Simulation summary

| Compound | Space group | Case | Theory | Remark | Result | lab value |
|---|---|---|---|---|---|---|
| hexagonal Ni2In | P63/mmc, No. 194 | - | DFT-PBEsol | doubtful | average DOS within approximately ±0.2 eV of the Fermi level 0.676 states/eV per atom | - |
| Ta2Nb2CN3 | Cm, No. 8 | +1.5% strain applied along the [100] axis | DFT-PBE | - | average DOS within approximately ±0.2 eV of the Fermi level 0.339 states/eV per atom; strain energy 2.267 meV per atom; σ_uniaxial (tensile > 0) 4.344 GPa | - |
| Ti2V2Si3Pd | Pmmm, No. 47 | - | DFT-r2SCAN | - | average DOS within approximately ±0.2 eV of the Fermi level 0.658 states/eV per atom | - |
| GaAlNAs | P3m1 | +1.6% biaxial strain in the (0001) plane | RPBE | - | average DOS within approximately ±0.2 eV of the Fermi level 0.094 states/eV per atom | - |
| ordered Hf0.5Ti0.5N | P4/mmm, No. 123 | +3.6% shear, axes [100] and [001] | DFT (LDA) | - | average DOS within approximately ±0.2 eV of the Fermi level 0.381 states/eV per atom; average Fermi velocity 7.744 10⁵ m/s; strain energy 5.742 meV per atom; shearing stress (τ) 5.237 GPa | - |
| Au3CuSn4 | C2/m | -3% biaxial strain in the (001) plane, other dimensions held | DFT-PBE | - | average DOS within approximately ±0.2 eV of the Fermi level 0.329 states/eV per atom; strain energy 23.41 meV per atom; ⟨σ_∥⟩ (tension positive) -5.906 GPa | - |
| Ti3Zn intermetallic | Pmm2, No. 25 | (001)-plane biaxial strain: -0.75% | WC | - | average DOS within approximately ±0.2 eV of the Fermi level 1.046 states/eV per atom; average Fermi velocity 1.540 10⁵ m/s; strain energy 1.263 meV per atom; ⟨σ_∥⟩ (tension positive) -1.530 GPa | - |
| ruthenium cobalt nickel silicide (RuCoNiSi6) | I4mm, No. 107 | under an applied pressure of 3 GPa | TPSS | - | average DOS within approximately ±0.2 eV of the Fermi level 0.348 states/eV per atom | - |
| CdHgAsCl | P3m1 | at 1.5 GPa | DFT (LDA) | - | average DOS within approximately ±0.2 eV of the Fermi level 0.179 states/eV per atom | - |
| Sr2GaMnO5F | Pmmm, No. 47 | +4.5% shear, axes [100] and [001] | DFT-PBE | not the ground state; doubtful | average DOS within approximately ±0.2 eV of the Fermi level 0.097 states/eV per atom; spin polarisation of the electronic states near the Fermi level 67.60 % | - |
| gallium lead telluride (GaPbTe) | R-3m, No. 166 | - | MS2 | - | average DOS within approximately ±0.2 eV of the Fermi level 0.525 states/eV per atom | - |
| titanium molybdenum nitride (TiMoN) | I41md, No. 109 | (001)-plane biaxial strain: +1.6% | DFT-PBEsol | - | average DOS within approximately ±0.2 eV of the Fermi level 0.828 states/eV per atom | - |
| fluorite-type CoSi2 | Fm-3m, No. 225 | -0.5% strain applied along the [111] axis | DFT (LDA) | - | average DOS within approximately ±0.2 eV of the Fermi level 0.332 states/eV per atom; average Fermi velocity 7.691 10⁵ m/s; strain energy 0.262 meV per atom; σ_uniaxial (tensile > 0) -1.402 GPa | - |
| TiS2 | P-3m1 | +1.5% biaxial strain in the (0001) plane | PBE+D3(BJ) | doubtful | average DOS within approximately ±0.2 eV of the Fermi level 0.153 states/eV per atom | - |
| half-Heusler MnPtSn | F-43m | at 12 GPa | DFT-PBEsol | - | average DOS within approximately ±0.2 eV of the Fermi level 0.527 states/eV per atom; average Fermi velocity 5.113 10⁵ m/s; spin polarisation of the electronic states near the Fermi level -2.90 %; maximum spin magnetic moment on a single atom 3.316 Bohr magnetons | MnPtSn (cubic half-Heusler, F-43m) at ambient pressure: ordered moment 3.52 μB (for Mn, 2 K, powder neutron diffraction) |
| PtCu intermetallic | Pmmn, No. 59 | - | RPBE | - | average DOS within approximately ±0.2 eV of the Fermi level 0.768 states/eV per atom; average Fermi velocity 3.641 10⁵ m/s | - |
| potassium zirconium molybdenum oxide (K2ZrMoO6) | P4/mmm, No. 123 | under an applied pressure of 4 GPa | SCAN | - | average DOS within approximately ±0.2 eV of the Fermi level 0.106 states/eV per atom | - |
| titanium tantalum niobium carbide (TiTaNbC3) | P3m1, No. 156 | constrained to the VTaNbC3 lattice | TPSS | - | average DOS within approximately ±0.2 eV of the Fermi level 0.312 states/eV per atom | - |
| InB3N2As2 | R3m, No. 160 | constrained to the GaB3N2As2 lattice | GFN1-xTB (tight binding) | - | average DOS within approximately ±0.2 eV of the Fermi level 0.087 states/eV per atom | - |
| Sn2GeC2 | Imm2, No. 44 | - | DFT-r2SCAN | doubtful: the cells may differ in a second way, such as a distortion that only some of them made, so their differences needn't come from the stated change | average DOS within approximately ±0.2 eV of the Fermi level 0.248 states/eV per atom | - |
| iron selenide (FeSe) | Pnma, No. 62 | - | rev-vdW-DF2 | - | average DOS within approximately ±0.2 eV of the Fermi level 0.829 states/eV per atom; energy difference ΔE with respect to the P63/mmc phase -2.27 meV per atom | - |
| ScBN2 | P-6m2 | - | DFT (LDA) | - | average DOS within approximately ±0.2 eV of the Fermi level 0.425 states/eV per atom; average Fermi velocity 1.832 10⁵ m/s | - |
| Ti2Mo2CN | I-4m2 | - | DFT-PBE | - | average DOS within approximately ±0.2 eV of the Fermi level 0.837 states/eV per atom | - |
| VGa2 | P6422 | - | rSCAN | - | average DOS within approximately ±0.2 eV of the Fermi level 0.751 states/eV per atom | - |
| TiAgCoAl intermetallic | Pmmm, No. 47 | constrained to the TiRhCoAl lattice | DFT-PBEsol | - | average DOS within approximately ±0.2 eV of the Fermi level 0.896 states/eV per atom; average Fermi velocity 3.062 10⁵ m/s; maximum spin magnetic moment on a single atom 0.000 Bohr magnetons; ħω_p (directional average) 4.645 eV; ρ_0λ averaged over transport directions 8.380 10⁻¹⁶ Ω m² | - |
| A7 Sb | - | - | DFT-PBEsol | doubtful | average DOS within approximately ±0.2 eV of the Fermi level 0.090 states/eV per atom | - |
| zirconium selenide (ZrSe2) | Fm-3m, No. 225 | - | DFT-r2SCAN | doubtful | average DOS within approximately ±0.2 eV of the Fermi level 0.272 states/eV per atom | - |
| lanthanum silver oxide (LaAgO3) | Pm-3m, No. 221 | under an applied pressure of 15 GPa | DFT-PBEsol | - | average DOS within approximately ±0.2 eV of the Fermi level 0.158 states/eV per atom | - |
| RhCo2 intermetallic | P-3m1, No. 164 | - | DFT-PBE | - | average DOS within approximately ±0.2 eV of the Fermi level 1.213 states/eV per atom; average Fermi velocity 3.205 10⁵ m/s; spin polarisation of the electronic states near the Fermi level -50.44 %; maximum spin magnetic moment on a single atom 1.860 Bohr magnetons | - |
| lead cadmium sulfide (PbCdS2) | P4/mmm, No. 123 | - | rVV10 | - | average DOS within approximately ±0.2 eV of the Fermi level 0.143 states/eV per atom | - |
| FeB-type TiSi | - | (001)-plane biaxial strain: +1% | DFT-PBEsol | - | average DOS within approximately ±0.2 eV of the Fermi level 0.298 states/eV per atom; strain energy 2.948 meV per atom; ⟨σ_∥⟩ (tension positive) 3.230 GPa | - |
| YZrRh4 intermetallic | F-43m, No. 216 | under an applied pressure of 15 GPa | WC | - | average DOS within approximately ±0.2 eV of the Fermi level 0.646 states/eV per atom | - |